We ran r2SCAN+U+V on monoclinic manganic fluoride (No. 14) (element: Mn) and found that its mean r2SCAN linear-response U is 6.35 eV and its average intersite interaction V with the ligands from r2SCAN linear-response theory is 1.54 eV.

We ran DFT-r2SCAN on Ti2Pb2C (P63/mmc) and found that its density is 9.18 g/cm3, its cohesive energy is 4.96 eV atom⁻¹ and its total DOS at the Fermi energy is 0.731 per eV per atom.

We ran r2SCAN+rVV10 on tetragonal BeEuSiO4 (No. 82) and found that its calculated direct band gap is 0.95 eV.

We ran PBE+D3 on NaCa2 (R-3m) and found that its magnetization M is 0.00 μ_B/atom.

We ran HSEsol on tetragonal GaAgCs2Br6 (No. 121) and found that its calculated Eg is 4.20 eV.

We ran DFT-HSE06 on monoclinic lutetium hafnate (No. 12) and found that its calculated Eg is 5.06 eV.

We ran rev-vdW-DF2 on tetragonal NaPO2F2 (No. 113) and found that its formation energy per atom is -2.49 eV atom⁻¹.

When Ba5Mn2O7 (P-1) is calculated with r2SCAN+U, the atomic volume is 18.5 Å3/atom.

We ran DFT-r2SCAN on Ta5Si3C (P63/mcm) and found that its atomic volume is 14.4 Å3/atom.

We ran DFT-r2SCAN on rhombohedral Bi2Mn2Ca3Te2 (No. 166) and found that its magnetization M is 0.00 μ_B/atom.

When CaHfNi2Sb2 (R3m) is calculated with DFT-r2SCAN, the density is 7.96 g/cm3, the formation energy with respect to competing phases is -2 meV per atom and the cohesive energy is 4.57 eV atom⁻¹.

We ran a learned potential, which relaxed it where DFT didn't on hexagonal Fe2Mo (No. 194) and found that its relaxed volume (MLIP only) is 12.25 Å3/atom, its MLIP formation energy of the MLIP-relaxed structure is 0.126 eV atom⁻¹ and its ΔE_hull from MLFF-only structural relaxation is 126 meV per atom.

We ran DFT-r2SCAN on LiMgAlF6 (P312) and found that its optical dielectric constant calculated with r2SCAN is 1.98.

We ran r2SCAN+rVV10 on orthorhombic caesium peroxide (No. 71) and found that its formation energy per atom is -1.23 eV atom⁻¹. Experimentally, it has a formation enthalpy of -497.87 kJ/mol, or -1.29 eV/atom (298.15 K).

We ran DFT-PBE on HoMoBS (P63mc) and found that its bulk modulus K is 136 GPa.

When TiV4C4 (I4/m) is calculated with DFT-r2SCAN, the shear modulus G is 161 GPa and the tensile modulus is 394 GPa.

When elpasolite Rb2KScF6 (Fm-3m) is calculated with DD-r2SCANH with spin-orbit coupling, the calculated Eg is 12.25 eV.

When hexagonal Ta3Gd2N5 (No. 194) is calculated with DFT-r2SCAN, the bulk modulus K is 273 GPa.

We ran DFT-HSE06 on tetragonal AuZnNaO2 (No. 129) and found that its calculated direct band gap is 1.67 eV, its density is 6.12 g/cm3 and its formation energy with respect to competing phases is 333 meV per atom.

We ran AMSET in r2SCAN with spin-orbit coupling on double perovskite CuCs2SbBr6 (temperature: 300, carriers: electrons, doping: 19) and found that its n-type Seebeck coefficient S (10¹⁹ cm⁻³, 300 K, AMSET) is -238 μV K⁻¹.

We ran DFT-PBE on AlOCl (Pmmn) and found that its formation energy per atom is -2.35 eV atom⁻¹. Measurements on it find a formation enthalpy of -794.8 kJ/mol (powder, 298 K, solution calorimetry).

When hexagonal Re2WC (No. 187) is calculated with DFT-r2SCAN, the formation energy per atom is 0.12 eV atom⁻¹.

When TaB3 (C2/m) is calculated with DFT-r2SCAN, the formation energy per atom is -0.47 eV atom⁻¹.

When monoclinic KMoO6As (No. 15) is calculated with r2SCAN+rVV10, the formation energy per atom is -1.87 eV atom⁻¹.

We ran r2SCAN+rVV10 on rhombohedral Ti3Na5O8 (No. 166) and found that its density is 3.77 g/cm3, its formation energy with respect to competing phases is 36 meV per atom, its cohesive energy is 5.38 eV atom⁻¹ and its total DOS at the Fermi energy is 0.18 per eV per atom.

When tetragonal MgNaN (No. 129) is calculated with DFT-r2SCAN, the density is 2.51 g/cm3, the formation energy with respect to competing phases is 86 meV per atom and the cohesive energy is 2.97 eV atom⁻¹.

When cubic AlV3N (No. 221) is calculated with DFT-r2SCAN, the atomic volume is 12.3 Å3/atom.

When tetragonal HfCaLi2F8 (No. 82) is calculated with DFT-HSE06, the calculated direct band gap is 9.51 eV, the density is 4.63 g/cm3 and the formation energy with respect to competing phases is -11 meV per atom.

We ran DFT-PBE on A15 V3As (Pm-3n) and found that its magnetization M is 0.00 μ_B/atom.

When tetragonal CoMnSmSi2 (No. 119) is calculated with DFT-PBEsol, the atomic volume is 15.2 Å3/atom.

We ran DFT-r2SCAN on monoclinic Cu2Se3S (No. 4) and found that its magnetization M is 0.00 μ_B/atom.

We ran DFT-HSE06 on tetragonal MoK2Cl4 (No. 123) and found that its calculated direct band gap is 3.38 eV.